{"compound": "HfW2VO8", "space_group": "C222", "method": "r2SCAN", "remark": "doubtful: a missing or small moment may come from starting with too little spin, or none", "volume [Å³/atom]": 11.4}
{"compound": "ScNi2Si3", "space_group": "I4/mmm", "method": "PET-OMat-S (machine-learned potential)", "volume [Å³/atom]": 14.2}
{"compound": "FePdS2", "space_group": "P-6m2", "system": "at 16 GPa", "method": "HISS", "remark": "doubtful", "magnetic moment [μB/atom]": 0.72}
{"compound": "β-cristobalite SiO2", "space_group": "I-42d", "system": "+2.4% biaxial strain in the (100) plane", "method": "SCAN+rVV10", "volume [Å³/atom]": 15.5, "measured": "unstrained SiO2 (P3221): volume = 12.56 Å³/atom (diffraction)"}
{"compound": "CdZn4O5", "space_group": "Immm", "method": "HSE06", "calculated smallest direct gap [eV]": 1.970}
{"compound": "Ne", "space_group": "Im-3m", "system": "external pressure of 2 GPa", "method": "rVV10", "calculated smallest direct gap [eV]": 12.15, "measured": "Ne (solid, Fm-3m) at ambient pressure: band gap = 21.6 eV"}
{"compound": "Sr2Ga2Bi", "space_group": "Cmmm", "method": "MACE-MPA-0 (machine-learned potential)", "shear modulus (Hill average) [GPa]": 16.87, "Young's modulus (Hill average) [GPa]": 43.05, "Poisson's ratio (Hill average)": 0.276, "longitudinal speed of sound in a polycrystal [km/s]": 3.071, "transverse speed of sound in a polycrystal [km/s]": 1.707, "elastic Debye temperature [K]": 182.1}
{"compound": "W3TaS2Se4Te2", "space_group": "P3m1", "system": "P3m1 ordering, 4% unlike pairs", "method": "rev-vdW-DF2", "density of states within about 0.4 eV of the Fermi level [states/eV per atom]": 0.253, "energy relative to the P3m1 order with 0% unlike pairs [meV/atom]": -3.740}
{"compound": "NbW5Mo6", "space_group": "Immm", "method": "r2SCAN", "density of states within about 0.4 eV of the Fermi level [states/eV per atom]": 0.455}
{"compound": "Sc2FeZn4Ge2", "space_group": "I4/mmm", "method": "HSE06", "calculated band gap [eV]": 0.00}
{"compound": "RbCrSe2", "space_group": "R-3m", "system": "spiral magnetic structure, 90° turn angle", "method": "HSE06", "largest spin moment on one atom [μB]": 3.101, "energy relative to the parallel start [meV per Cr atom]": 65.19}
{"compound": "PbSc2ZrO6", "space_group": "R32", "method": "PBEsol", "formation energy [eV/atom]": -2.88}
{"compound": "Ti6Ge2Si", "space_group": "P-62m", "method": "PET-MAD-S 1.6 (machine-learned potential)", "shear modulus (Hill average) [GPa]": 75.43, "Young's modulus (Hill average) [GPa]": 188.3, "elastic constant C11 [GPa]": 231.7, "elastic constant C12 [GPa]": 76.13, "elastic constant C13 [GPa]": 86.96, "elastic constant C33 [GPa]": 167.8}
{"compound": "YFeGa", "space_group": "P4/nmm", "system": "(110)-plane biaxial strain: +2%", "method": "WC", "density of states within about 0.2 eV of the Fermi level [states/eV per atom]": 0.745, "energy relative to the unstrained cell [meV/atom]": 8.371, "mean in-plane stress, positive in tension [GPa]": 3.383}
{"compound": "BaGa2B2O7", "space_group": "Cmcm", "method": "r2SCAN", "electron effective mass [m_e]": 0.44}
{"compound": "Cd3HgS4", "space_group": "Amm2", "method": "LDA", "electron effective mass [m_e]": 0.10}
{"compound": "Rb2Li2ZrS4", "space_group": "C222", "method": "PET-MAD-S 1.6+D3(BJ) (machine-learned potential)", "volume [Å³/atom]": 26.3}
{"compound": "Li2V2Se3S", "space_group": "P3m1", "method": "PBEsol", "density [g/cm³]": 5.035, "mean distance to the nearest neighbour [Å]": 2.478, "lattice constant a [Å]": 3.330, "lattice constant c [Å]": 13.22, "mean distance from the V site to its 6 nearest neighbours [Å]": 2.455}
{"compound": "LiGaCl4", "space_group": "I-4", "system": "external pressure of 0.5 GPa", "method": "HSE06+BSE", "binding energy of the lowest direct exciton [eV]": 1.928, "energy of the lowest bright exciton [eV]": 4.772, "refractive index at 589 nm with excitons": 1.777}
{"compound": "IrSe2", "space_group": "P4_2/mnm", "method": "SCAN", "formation energy [eV/atom]": -0.07}
{"compound": "Y2AuPt3", "space_group": "P4mm", "method": "TM", "volume [Å³/atom]": 19.2}
{"compound": "Te2Se", "space_group": "P63mc", "system": "started as P63mc", "method": "r2SCAN+D3(BJ)", "volume [Å³/atom]": 30.3}
{"compound": "In3Al2AsSb4", "space_group": "C2", "method": "r2SCAN", "lattice constant a [Å]": 14.02, "lattice constant b [Å]": 6.305, "lattice constant c [Å]": 9.949, "density [g/cm³]": 5.105, "mean distance to the nearest neighbour [Å]": 2.634, "β of the conventional cell [°]": 134.7}
{"compound": "YGaBr6", "space_group": "Fm-3m", "method": "HSE06", "density [g/cm³]": 3.540, "mean distance to the nearest neighbour [Å]": 2.564, "lattice constant a [Å]": 10.62, "mean distance from the Br site to its 2 nearest neighbours [Å]": 2.655}
{"compound": "OsHBr2Cl4", "space_group": "C2/m", "system": "(100)-plane biaxial strain: -2%", "method": "HSE06+D3", "largest spin moment on one atom [μB]": 2.086, "energy relative to the unstrained cell [meV/atom]": 1.835, "mean in-plane stress, positive in tension [GPa]": -0.479}
{"compound": "MgYAu2", "space_group": "Amm2", "method": "PET-OMAD-S (machine-learned potential)", "formation energy [eV/atom]": -0.70}
{"compound": "LaMnO3", "space_group": "C2/m", "method": "r2SCAN", "remark": "not the ground state", "volume [Å³/atom]": 12.1, "measured": "LaMnO3 (Pnma): volume = 12.12 Å³/atom (diffraction)"}
{"compound": "NiCN2", "space_group": "P6_3/mmc", "method": "PBEsol+SOC", "remark": "not the ground state; doubtful", "density of states within about 0.2 eV of the Fermi level [states/eV per atom]": 0.357}
{"compound": "MoO3", "space_group": "P63", "method": "PBEsol", "elastic constant C33 [GPa]": 197.2, "elastic constant C44 [GPa]": 55.09, "Poisson's ratio (Hill average)": 0.209, "longitudinal speed of sound in a polycrystal [km/s]": 5.599, "transverse speed of sound in a polycrystal [km/s]": 3.394, "elastic Debye temperature [K]": 486.1, "measured": "MoO3 (Pnma): Debye temperature = 340 K (calorimetric, specific heat)"}
{"compound": "triclinic CuWO4", "system": "ε_biax = +2.4% in the (001) plane, all other strains zero", "method": "PET-OMat-S (machine-learned potential)", "energy relative to the unstrained cell [meV/atom]": 12.09, "mean in-plane stress, positive in tension [GPa]": 6.473}
{"compound": "CO2", "space_group": "Pbcn", "method": "B1WC", "remark": "doubtful: it includes the strain energy of another functional's geometry", "energy relative to the P42/mnm structure [meV/atom]": 1.42}
{"compound": "Cu2Ni3Sn2", "space_group": "Cm", "system": "+3% [100]/[010] shear strain", "method": "HSE06", "density of states within about 0.2 eV of the Fermi level [states/eV per atom]": 0.442, "energy relative to the unstrained cell [meV/atom]": 0.815, "shear stress [GPa]": 0.569}